Ir2Si in Fm-3m | r2SCAN meta-GGA | lattice parameter along the a axis: 5.610 Å
monoclinic ordered Ga0.5Al1.5NAs in Pm, point defect Zn_Al (site 1 of 3), 1/12 substitution | GGA-PBEsol (remark: doubtful) | density of states within about 0.4 eV of the Fermi energy: 0.117 states/eV per atom
zinc-blende BeTe, point defect Fe_Be, 1/16 substitution | r2SCAN meta-GGA | M_tot per cell: 4 μB | largest on-site spin moment: 3.391 μB
GeS2O8 in C2/m, Cl substituting for O (site 3 of 3), 1 in 24 | DD-r2SCANH | calculated E_LUMO − E_HOMO: 4.175 eV | M_tot per cell: 1 μB | largest on-site spin moment: 0.440 μB
tetragonal Ga5 Hf2 in P4/mbm | MACE-MPA-0 (machine-learned potential) | V/N: 18.8 Å³ per atom
ScPd2Ga in Fm-3m | DFT-LDA | density of states within about 0.2 eV of the Fermi energy: 0.494 states/eV per atom | average Fermi velocity: 6.207 10⁵ m/s
rhombohedral Ac1 K1 Se1 Te1 in R3m, (11-20)-oriented surface, d_slab = 4.6 Å | GGA-PBEsol | γ_surf: 0.48 J m⁻²
tetragonal La1 N1 Ni1 Si1 in P4/nmm, point defect C_N, 1/8 substitution | GGA-PBEsol | density of states within about 0.4 eV of the Fermi energy: 0.467 states/eV per atom
tetragonal Au1 In8 La2 in P4/mmm, point defect Sr_La, 1/8 substitution | GGA-PBEsol | density of states within about 0.4 eV of the Fermi energy: 0.445 states/eV per atom
rhombohedral Ir2 Pd1 Sn4 in R-3m, (10-11)-oriented surface, d_slab = 7.2 Å | r2SCAN meta-GGA | average nearest-neighbor distance: 2.675 Å | slab thickness between the outermost nuclei: 5.569 Å | shortest interatomic distance: 2.641 Å
Cu3AsSe4 in P-43m, P substituting for As, 1 in 8 | DFT-LDA (remark: doubtful: it includes the strain energy of another functional's geometry) | substitution energy E_sub: 0.05 eV
V2Ga in Fmmm | r2SCAN meta-GGA | lattice parameter along the a axis: 4.420 Å | lattice constant b: 4.423 Å | unit-cell parameter c: 8.425 Å | mass per unit volume: 6.921 g/cm^3 | average nearest-neighbor distance: 2.569 Å | mean interatomic distance between gallium and its 10 nearest neighbouring atoms: 2.681 Å
monoclinic ordered Cs0.5Rb1.5CuAs in Pm, neutral point defect Cs_Rb (next to 4 As, 2 Cs, 4 Cu and 4 Rb), 32-atom simulation cell | r2SCAN meta-GGA | average outward movement of the atoms coordinating the defect site: 0.025 Å | maximum host-atom displacement: 0.110 Å
cubic Au1 Ga1 Zr1 in F-43m | HSE06 hybrid DFT | incompressibility: 129 GPa
Sc2CrH6 in Fm-3m, Mo substituting for Cr, 1 in 4 | AM05 | calculated widest gap in the density of states around E_F: 0.525 eV | calculated E_LUMO − E_HOMO: 0.525 eV
tetragonal Ge2 Mn1 Sc2 in P4/mbm | PET-OMat-S (machine-learned potential) (remark: not the ground state) | V/N: 17.6 Å³ per atom
CuGaO2 in Pna21, Pb substituting for Ga, 1 in 8 | vdW-DF2 | calculated widest gap in the density of states around E_F: 0.760 eV | calculated E_LUMO − E_HOMO: 0.000 eV [lab value: undoped CuGaO2 (Pna21): band gap = 1.47 eV (powder, diffuse reflectance absorption edge)]
Ca1 Ga3 Zn1, (100) surface slab, around 8 Å in thickness | DFT-LDA (remark: doubtful) | density of states within about 0.2 eV of the Fermi energy: 0.471 states/eV per atom
orthorhombic Ba1 Bi1 Cd1 P1 Sr1 in Cmc21, (100)-oriented surface, d_slab = 9.2 Å | vdW-DF-cx | E_vac − E_CBM: 2.61 eV
CsRb4Br5 in Immm, (010) surface, 10.4 Å film | HSE06 hybrid DFT | average nearest-neighbor distance: 3.489 Å | slab thickness between the outermost nuclei: 7.209 Å | shortest interatomic distance: 3.436 Å
ScNiGe in Pnma, (010) surface, 4.0 Å film | r2SCAN meta-GGA | ionization potential: 4.10 eV
orthorhombic Ag1 Cu7 in Cmmm, neutral point defect Ag_Cu (site 2 of 3), in the copper-rich limit, using a cell of 32 atoms | r2SCAN meta-GGA | formation energy: -0.04 eV
trigonal Bi1 Br1 Po1 in P3m1, free-standing 2D crystal, layer count 2 | rVV10 | direction-averaged hole mass m_h (harmonic mean): 0.354 m0
monoclinic Mo2 Nb3 W1 in Cm | GGA-PBEsol | lowest zone-center optical phonon frequency (negative if imaginary): 135.0 cm^-1
Ca3Cu2Zn2Sb4 in P-3m1, Li substituting for Zn, 1 in 6 | HSEsol | density of states within about 0.4 eV of the Fermi energy: 0.121 states/eV per atom
In7N2P2Sb3 in R3m, neutral In vacancy (site 5 of 7), 42-atom cell | HSE06 hybrid DFT | density of states within about 0.4 eV of the Fermi energy: 0.225 states/eV per atom
tetragonal Mg1 O6 Rh1 Sr2 in I4/m, neutral point defect V_Sr, vs. pure elements, 30 atoms/cell | vdW-DF-C09 (remark: not the ground state; doubtful: it includes the strain energy of another functional's geometry) | formation energy: 9.63 eV
tetragonal Eu1 Fe2 P2 in I4/mmm, (101)-oriented surface, d_slab = 3.5 Å | GGA-PBEsol | total magnetic moment per atom: 2.07 Bohr magnetons per atom
rhombohedral Al1 C2 O6 Rb1 in R-3 | r2SCAN meta-GGA | lattice parameter along the a axis: 4.715 Å | unit-cell parameter c: 18.98 Å
cubic Ag1 Pd1 Y2 in Fm-3m | r2SCAN meta-GGA | density of states within about 0.4 eV of the Fermi energy: 0.643 states/eV per atom
orthorhombic Ni1 Ti1 in Pnma, (001)-oriented surface, d_slab = 10.1 Å | HSE06 hybrid DFT (remark: doubtful: it includes the strain energy of another functional's geometry) | γ_surf: 2.29 J m⁻²
tetragonal ordered Cs0.5Na1.5LaRuO6 in P-4m2 | PBEsol+DMFT | largest long-lived d-shell local moment in the paramagnetic state: 0.517 μB | maximum instantaneous local moment of a d shell: 1.760 μB | quasiparticle mass enhancement factor m*/m_b: 1.296